Calculated properties

Q: What does DFT-r2SCAN give for CaTiF6 (R-3)?
A: The volume per atom is 16.3 A^3/atom.
When CaTiF6 (R-3m) is measured, the volume is 16.99 Å³/atom (diffraction).

Q: What does DFT-r2SCAN give for Rb4GeSi2Te6 (P1, triclinic)?
A: The calculated density is 3.98 g/cm³, the energy relative to competing phases is 39 meV/atom and the energy of cohesion is 3.01 eV per atom.